Calculated properties

## rock-salt NaBr (Fm-3m)
DFT (LDA) results
rigidity modulus μ of the isotropic aggregate: 14.3 GPa
effective isotropic Young modulus Y: 36.3 GPa
isotropic Poisson ratio ν: 0.273
elastic stiffness c11: 57.6 GPa
elastic stiffness c12: 11.1 GPa
elastic stiffness c13: 11.1 GPa
experimental value: shear modulus 11 GPa (cubic, 293 K, polycrystal average from single-crystal data), Young's modulus 29 GPa, Poisson's ratio 0.254 (rock salt, 300 K, Hill average of single-crystal elastic constants, ultrasonic pulse), C11 38.7 GPa (rock-salt, single crystal, 293 K), C12 9.7 GPa (rock-salt, single crystal, 293 K)

## layered perovskite Sr2RuO4
BEEF-vdW results
rigidity modulus μ of the isotropic aggregate: 64.1 GPa
effective isotropic Young modulus Y: 164 GPa
isotropic Poisson ratio ν: 0.278
elastic stiffness c11: 227 GPa
elastic stiffness c12: 83.9 GPa
elastic stiffness c13: 69.2 GPa
experimental value: shear modulus 66.79 GPa (single crystal, 295 K), C11 235 GPa (single crystal, 4 K, pulse-echo ultrasound), C12 106 GPa (single crystal, 300 K, resonant ultrasound spectroscopy), C13 71 GPa (300 K, resonant ultrasound spectroscopy)

## monoclinic CsH2PO4 (P21/m, #11)
MS2 results
rigidity modulus μ of the isotropic aggregate: 10.1 GPa
effective isotropic Young modulus Y: 26.3 GPa
isotropic Poisson ratio ν: 0.304
elastic stiffness c11: 78.7 GPa
elastic stiffness c12: 9.9 GPa
elastic stiffness c13: 9.1 GPa

## Fe2SiO4 olivine
DFT (r2SCAN) results
rigidity modulus μ of the isotropic aggregate: 47.4 GPa
effective isotropic Young modulus Y: 128 GPa
isotropic Poisson ratio ν: 0.348
elastic stiffness c11: 164 GPa
elastic stiffness c12: 95.9 GPa
elastic stiffness c13: 106 GPa
experimental value: shear modulus 50 GPa (fayalite), Young's modulus 141 GPa (296 K, from the bulk modulus and Poisson's ratio measured by Chung), Poisson's ratio 0.336 (300 K, isotropic aggregate average, from elastic constants)

## cubic KTaO3 (Pm-3m, #221)
BLYP results
rigidity modulus μ of the isotropic aggregate: 118 GPa
effective isotropic Young modulus Y: 289 GPa
isotropic Poisson ratio ν: 0.229
elastic stiffness c11: 388 GPa
elastic stiffness c12: 73.7 GPa
elastic stiffness c13: 73.7 GPa
experimental value: shear modulus 124 GPa, Young's modulus 316 GPa, Poisson's ratio 0.27, C11 393.6 GPa, C12 102.7 GPa (cubic perovskite, single crystal, Brillouin scattering)

## orthorhombic CeNiC2 (Amm2, #38)
r²SCAN+rVV10 results
rigidity modulus μ of the isotropic aggregate: 87.9 GPa
effective isotropic Young modulus Y: 219 GPa
isotropic Poisson ratio ν: 0.249
elastic stiffness c11: 199 GPa
elastic stiffness c12: 70.1 GPa
elastic stiffness c13: 82.6 GPa

## rhombohedral BiFeO3
DFT-PBE results
rigidity modulus μ of the isotropic aggregate: 27.3 GPa
effective isotropic Young modulus Y: 74.5 GPa
isotropic Poisson ratio ν: 0.368
elastic stiffness c11: 193 GPa
elastic stiffness c12: 109 GPa
elastic stiffness c13: 41.7 GPa
experimental value: C11 215 GPa (by acoustic pump-probe spectroscopy, on a single crystal)

## BiMn2O5 (Pbam)
revPBE results
rigidity modulus μ of the isotropic aggregate: 63.2 GPa
effective isotropic Young modulus Y: 161 GPa
isotropic Poisson ratio ν: 0.270
elastic stiffness c11: 131 GPa
elastic stiffness c12: 87.8 GPa
elastic stiffness c13: 60.4 GPa

## PbBrF (P4/nmm)
HSE06+D3, on the crystal relaxed again in that results
remark: relaxed again to a c axis 7% shorter than its ground state's
rigidity modulus μ of the isotropic aggregate: 21.1 GPa
effective isotropic Young modulus Y: 55.6 GPa
isotropic Poisson ratio ν: 0.316
elastic stiffness c11: 82.7 GPa
elastic stiffness c12: 44.2 GPa
elastic stiffness c13: 40.1 GPa

## C15 ZrFe2
BEEF-vdW results
rigidity modulus μ of the isotropic aggregate: 72.8 GPa
effective isotropic Young modulus Y: 186 GPa
isotropic Poisson ratio ν: 0.278
elastic stiffness c11: 218 GPa
elastic stiffness c12: 100 GPa
elastic stiffness c13: 100 GPa
experimental value: shear modulus 75.6 GPa (C15 Laves, polycrystal, corrected for porosity, ultrasonic pulse-echo), Young's modulus 186 GPa (polycrystal, sound velocities), Poisson's ratio 0.26 (polycrystal, derived from the sound-velocity E and G of Okada et al.)

## cubic perovskite BaZrO3
DFT (r2SCAN) results
rigidity modulus μ of the isotropic aggregate: 100 GPa
elastic stiffness c11: 318 GPa
elastic stiffness c12: 85.5 GPa
elastic stiffness c13: 85.5 GPa
elastic stiffness c33: 318 GPa
experimental value: shear modulus 97.2 GPa (polycrystal, 96% dense, 298 K)

## zircon-type TmPO4
rVV10 results
rigidity modulus μ of the isotropic aggregate: 70.1 GPa
effective isotropic Young modulus Y: 183 GPa
isotropic Poisson ratio ν: 0.303
elastic stiffness c11: 294 GPa
elastic stiffness c12: 31.6 GPa
elastic stiffness c13: 100 GPa
experimental value: Young's modulus 162 GPa (polycrystal, 98% dense), Poisson's ratio 0.303 (polycrystal, 98% dense)

## wurtzite CdSe (P63mc, #186)
revTPSS results
rigidity modulus μ of the isotropic aggregate: 13.5 GPa
effective isotropic Young modulus Y: 36.9 GPa
isotropic Poisson ratio ν: 0.371
elastic stiffness c11: 66.7 GPa
elastic stiffness c12: 40.9 GPa
elastic stiffness c13: 34.9 GPa
experimental value: shear modulus 15.29 GPa (polycrystal, 295 K, from pulse-echo speeds of sound), Young's modulus 42 GPa, Poisson's ratio 0.37, C11 74 GPa (single crystal, 298 K), C12 45.2 GPa (hexagonal, point group 6mm, single crystal), C13 39.26 GPa (wurtzite, single crystal, 298 K, adiabatic)

## wurtzite-derived BeSiN2
DFT-PBEsol results
rigidity modulus μ of the isotropic aggregate: 174 GPa
effective isotropic Young modulus Y: 416 GPa
isotropic Poisson ratio ν: 0.197
elastic stiffness c11: 498 GPa
elastic stiffness c12: 126 GPa
elastic stiffness c13: 83.1 GPa

## Nb4AlC3 MAX phase
MS2 results
rigidity modulus μ of the isotropic aggregate: 156 GPa
effective isotropic Young modulus Y: 381 GPa
isotropic Poisson ratio ν: 0.221
elastic stiffness c11: 446 GPa
elastic stiffness c12: 130 GPa
elastic stiffness c13: 136 GPa
experimental value: shear modulus 127 GPa (413 MAX phase), Young's modulus 306 GPa (413 MAX phase), Poisson's ratio 0.2 (413 MAX phase)

## monoclinic MnWO4 (P2/c, #13)
PBE+D3 results
remark: D3 may have made this false
rigidity modulus μ of the isotropic aggregate: 56.2 GPa
effective isotropic Young modulus Y: 147 GPa
isotropic Poisson ratio ν: 0.309
elastic stiffness c11: 188 GPa
elastic stiffness c12: 84.6 GPa
elastic stiffness c13: 99.1 GPa

## LaRu4P12 (Im-3)
RPBE results
rigidity modulus μ of the isotropic aggregate: 97.3 GPa
effective isotropic Young modulus Y: 241 GPa
isotropic Poisson ratio ν: 0.241
elastic stiffness c11: 279 GPa
elastic stiffness c12: 93.5 GPa
elastic stiffness c13: 93.5 GPa

## spinel Sn3N4 (Fd-3m, #227)
rVV10 results
rigidity modulus μ of the isotropic aggregate: 89.7 GPa
effective isotropic Young modulus Y: 224 GPa
isotropic Poisson ratio ν: 0.250
elastic stiffness c11: 228 GPa
elastic stiffness c12: 110 GPa
elastic stiffness c13: 110 GPa
experimental value: shear modulus 64 GPa (γ, spinel, nanoindentation)

## wulfenite (PbMoO4)
SCAN results
rigidity modulus μ of the isotropic aggregate: 25.6 GPa
effective isotropic Young modulus Y: 68.4 GPa
isotropic Poisson ratio ν: 0.338
elastic stiffness c11: 99.1 GPa
elastic stiffness c12: 63.4 GPa
elastic stiffness c13: 52.3 GPa
experimental value: shear modulus 24.5 GPa (wulfenite, single crystal, 298 K, isotropic average), Young's modulus 66 GPa, Poisson's ratio 0.348 (298 K, Hill average from single-crystal elastic constants, ultrasonic pulse), C11 109 GPa (wulfenite, 298 K), C12 68.3 GPa (experiment of Coquin 1971), C13 52.8 GPa (single crystal)

## α-AgGaO2 (R-3m, #166)
r²SCAN+D4 results
rigidity modulus μ of the isotropic aggregate: 48.6 GPa
effective isotropic Young modulus Y: 133 GPa
isotropic Poisson ratio ν: 0.365
elastic stiffness c11: 267 GPa
elastic stiffness c12: 96.4 GPa
elastic stiffness c13: 81.8 GPa

## rock salt HfC (Fm-3m, #225)
vdW-DF-cx results
rigidity modulus μ of the isotropic aggregate: 190 GPa
effective isotropic Young modulus Y: 456 GPa
isotropic Poisson ratio ν: 0.199
elastic stiffness c11: 549 GPa
elastic stiffness c12: 105 GPa
elastic stiffness c13: 105 GPa
experimental value: shear modulus 193 GPa (B1 NaCl), Young's modulus 424.4 GPa (NaCl type, 298 K, sample density 11.94 g/cm3, not fully dense), Poisson's ratio 0.18 (cubic), C11 500 GPa, C12 114 GPa (B1 NaCl, 298 K)

## hexagonal Bi2Ge3O9 (P63/m, #176)
DFT (r2SCAN) results
rigidity modulus μ of the isotropic aggregate: 34.9 GPa
effective isotropic Young modulus Y: 84.9 GPa
isotropic Poisson ratio ν: 0.216
elastic stiffness c11: 110 GPa
elastic stiffness c12: 16.4 GPa
elastic stiffness c13: 30.3 GPa

## brucite Mg(OH)2 (P-3m1, #164)
rev-vdW-DF2 results
rigidity modulus μ of the isotropic aggregate: 39.4 GPa
effective isotropic Young modulus Y: 94.0 GPa
isotropic Poisson ratio ν: 0.193
elastic stiffness c11: 159 GPa
elastic stiffness c12: 44.4 GPa
elastic stiffness c13: 12.0 GPa
experimental value: shear modulus 33.4 GPa (Brillouin elastic constants), C11 156.7 GPa (brucite, trigonal, single crystal, 300 K, Brillouin scattering), C12 44.4 GPa (brucite (CdI2-type, trigonal), single crystal, 300 K, Brillouin spectroscopy), C13 12 GPa (brucite, trigonal, single crystal, 300 K, Brillouin scattering)

## cubic KNbO3
DFT-PBEsol results
rigidity modulus μ of the isotropic aggregate: 120 GPa
effective isotropic Young modulus Y: 297 GPa
isotropic Poisson ratio ν: 0.240
elastic stiffness c11: 418 GPa
elastic stiffness c12: 76.6 GPa
elastic stiffness c13: 76.6 GPa
experimental value: C11 255 GPa (cubic, high-temperature cubic phase), C12 80 GPa (cubic perovskite)